Ga₃InSe₈Tl₄ (space group P3m1, trigonal) by MACE-MPA-0+D3(BJ) (machine-learned potential) → cell volume per atom 28.2 Å3/atom
LiNaO₄S (space group I-4, tetragonal) by DFT-PBEsol → GH 13.47 GPa, isotropic Young's modulus in the Voigt–Reuss–Hill (VRH) scheme 36.21 GPa, elastic stiffness c11 59.81 GPa, elastic stiffness c12 27.72 GPa, elastic stiffness c13 31.95 GPa
AsAuZn (space group P-42m, tetragonal) by DFT-PBEsol → cell volume per atom 19.0 Å3/atom
ZnP₂ (zinc diphosphide) (space group R3m, rhombohedral), +0.5% biaxial strain parallel to (11-20) by DFT-HSE06 → computed bandgap 0.00 eV; vs measured: unstrained ZnP2 (β): band gap = 1.6 eV (single crystal, direct, forbidden transition, E perpendicular to c, optical absorption)
monoclinic vanadium ditelluride, +1% biaxial strain parallel to (010) by r2SCAN+D3(BJ) → longest V–neighbour distance in the first coordination sphere 2.801 angstrom, lattice strain Δd/d0 of the (010) planes -0.453 %
Cd2Mg4S5Se (space group P3m1), +1.5% shear strain between [11-20] and [0001] by DFT-r2SCAN → reciprocal of the direction-averaged inverse hole effective mass 0.506 m₀, strain energy 0.279 meV per atom, τ 0.248 GPa
HfS₄Ti (space group I-4, tetragonal) by DFT-PBEsol → elastic stiffness c13 12.25 GPa, elastic stiffness c33 28.74 GPa, elastic stiffness c44 10.03 GPa, isotropic Poisson ratio (VRH) 0.239, longitudinal sound speed in the polycrystalline material 2.428 km s⁻¹, isotropic aggregate VS 1.422 km s⁻¹
MnSe (space group P63/mmc), spins parallel by DFT-PBEsol → density of states N(E) averaged over approximately EF ± 0.4 eV 0.817 states/eV per atom, spin polarisation of the electronic states near the Fermi level -12.09 %, maximum site-projected spin moment 3.531 μB
CCdFKO₃ (space group P-6m2, hexagonal), external pressure of 6 GPa by DFT-r2SCAN → cell volume per atom 13.0 Å3/atom; vs measured: CCdFKO3 (P-6m2) at ambient pressure: volume = 14.44 Å³/atom (293 K, diffraction)
GeGa2Te4 (space group R-3m) by r2SCAN+rVV10 → density of states N(E) averaged over approximately EF ± 0.2 eV 0.308 states/eV per atom
Cs2WI6 (space group Fm-3m) by DFT-PBEsol (remark: without LO-TO splitting) → maximum zone-center phonon frequency (no LO-TO splitting) 164 1/cm
CoFe₂Pd (space group I4/mmm, tetragonal), lattice parameters set to Fe₂CoNi values by DFT-PBEsol → density of states N(E) averaged over approximately EF ± 0.2 eV 1.214 states/eV per atom, Fermi velocity averaged over the Fermi surface 2.764 10⁵ m/s, spin polarisation of the electronic states near the Fermi level 8.31 %, maximum site-projected spin moment 2.374 μB, magnetocrystalline anisotropy energy E_MCA (positive favors an easy axis) 0.014 meV per atom, E_MCA/V (easy axis positive) 0.205 MJ/m³